Computed values

Formula	Space group	Case	measured	Method	Remark	Result
tetragonal ordered In0.5Ga0.5N	P-4m2, #115	-	-	DFT-HSE06	doubtful: it includes the strain energy of another functional's geometry	energy of mixing ΔE_mix (reference states: GaN and InN, both in space group F-43m) 52.11 meV per atom
rhombohedral AsBaClSr	R3m, #160	-	-	DD-r2SCANH	-	calculated band gap 2.35 eV
cubic BiLi12Sb3	Pm-3m, #221	-	-	DFT-PBEsol	-	bulk modulus 33 GPa
tetragonal PW2	I4/mcm, #140	-	-	HSE12s	-	calculated band gap 0.00 eV
tetragonal CuIn2Pd5	I4/mmm, #139	-	-	SevenNet-0 (machine-learned potential)	-	bulk modulus 138 GPa
tetragonal Al2BaGe2	I4/mmm, #139	-	volume = 23.56 Å³/atom (diffraction)	DFT-PBEsol	-	volume per atom 22.5 A^3/atom
rhombohedral Ga4MgO8Zn	R3m, #160	-	Zn0.5Mg0.5Ga2O4 (alloy, spinel, Fd-3m): thermal conductivity = 10.34 W/(m K) (single crystal, 298 K)	DFT-PBEsol	-	lowest optical phonon frequency at Γ (imaginary shown as negative) 128.0 cm-1; average high-frequency dielectric constant 4.145; orientation-averaged phonon thermal conductivity at 300 K 18.59 W/m-K; 300 K lattice thermal conductivity (LTC) transverse to the c axis 18.87 W/m-K; κph ∥ c at 300 K 18.03 W/m-K; mean κ_lat of the monoisotopic crystal at T = 300 K 18.84 W/m-K
PtZn3	P63/mmc	-	-	DFT-PBEsol	-	E_f -0.36 eV/atom
tetragonal BCaRu2Zn2	P4/mmm, #123	-	-	OFR2	-	volume per atom 15.6 A^3/atom
rhombohedral ordered InSe0.5S0.5	R3m, #160	-	-	DFT-PBEsol	without LO-TO splitting	highest optical phonon frequency at Γ 197 cm-1
hexagonal BaBr2	P-62m	+3% uniaxial strain along [1-100]	-	PET-OMat-S+D3(BJ) (machine-learned potential)	-	energy difference ΔE with respect to the unstrained lattice 2.683 meV per atom; uniaxial stress (tension positive) 0.851 GPa
orthorhombic BrF3K2Pd	Amm2, #38	-	-	DFT-r2SCAN	-	E_f -2.15 eV/atom
ThSi2-type yttrium disilicide	I41/amd, #141	-	-	DFT-r2SCAN	without LO-TO splitting	highest optical phonon frequency at Γ 425 cm-1
VGeO4	I-4	-3% uniaxial strain along [001]	-	DFT-r2SCAN	without LO-TO splitting	highest optical phonon frequency at Γ 908 cm-1
rhombohedral H6HgRuSr	R3m, #160	-	-	PBE0	-	calculated minimum direct energy gap 4.012 eV; Hill shear modulus 19.74 GPa; polycrystalline Young's modulus (Hill) 51.32 GPa; elastic constant C11 104.7 GPa; elastic constant C12 37.43 GPa; elastic constant C13 21.38 GPa
Cs2LiScCl6	P-3m1	-	-	DFT-r2SCAN	-	E_f -2.40 eV/atom
rhombohedral C2V2W	R-3m, #166	-	-	TPSS	-	volume per atom 10.8 A^3/atom
rhombohedral CdIn4SSb4	R3m, #160	-	-	PET-OMat-S (machine-learned potential)	-	E_f -0.19 eV/atom
BeHg3S4	I-42m	-1% biaxial strain in the (001) plane	-	HLE16	-	calculated minimum direct energy gap 1.562 eV
trigonal Hf2S3Se3Sn	P3m1, #156	(0001) plane strained biaxially by +1.5%	-	r2SCAN+D3(BJ)	-	lattice strain Δd/d0 of the (0001) planes -0.835 %
orthorhombic cadmium metaborate	Cccm, #66	-	-	DFT-HSE06	-	calculated minimum direct energy gap 4.922 eV
NaAlTe2	P-3m1	-	-	BEEF-vdW	-	electron band mass 0.34 mₑ
cubic Cu7Si	Fm-3m, #225	-	-	DFT-HSE06	-	lowest optical phonon frequency at Γ (imaginary shown as negative) 82.10 cm-1
orthorhombic Mn2Se4Sn	Cmmm, #65	constrained to the Mn2SnS4 lattice	-	PBEsol+SOC	-	density of states within about 0.2 eV of the Fermi energy 0.261 states/eV per atom; largest local spin magnetic moment μ_spin 3.907 Bohr magnetons; highest atom-resolved orbital moment mL in absolute value 0.024 Bohr magnetons
post-perovskite calcium tin oxide	-	-	-	DFT-r2SCAN	without LO-TO splitting	highest optical phonon frequency at Γ 694 cm-1
CaNiCuSi	P63mc	-	-	WC	-	density of states within about 0.2 eV of the Fermi energy 0.408 states/eV per atom
rhombohedral FeLiO6Zr2	R3, #146	-	-	OFR2	-	net magnetic moment μ 0.50 μB per atom
trigonal NaRbSb2Zn2	P-3m1, #164	-	-	GW (G0W0 from HSE06)	-	calculated band gap 1.51 eV
BeZn2SeTe2	P3m1	-	-	DFT-r2SCAN	-	electron band mass 0.16 mₑ
rhombohedral Ga3In4P7	R3m, #160	-	-	DFT-PBEsol	-	bulk modulus 72 GPa
orthorhombic AlGa3In2Sb6	Pmm2, #25	-	-	DFT-PBEsol	-	Hill shear modulus 25.82 GPa; polycrystalline Young's modulus (Hill) 65.66 GPa; Voigt-Reuss-Hill Poisson ratio ν_VRH 0.272; empirically estimated Vickers hardness 3.898 GPa; longitudinal sound speed in the polycrystalline material 3.904 km/s; polycrystalline transverse sound velocity 2.185 km/s
orthorhombic Si6TaV2	C222, #21	-	-	DFT-PBEsol	-	density of states within about 0.2 eV of the Fermi energy 0.493 states/eV per atom; Hill shear modulus 151.7 GPa; polycrystalline Young's modulus (Hill) 359.2 GPa; Voigt-Reuss-Hill Poisson ratio ν_VRH 0.184; longitudinal sound speed in the polycrystalline material 7.857 km/s; polycrystalline transverse sound velocity 4.892 km/s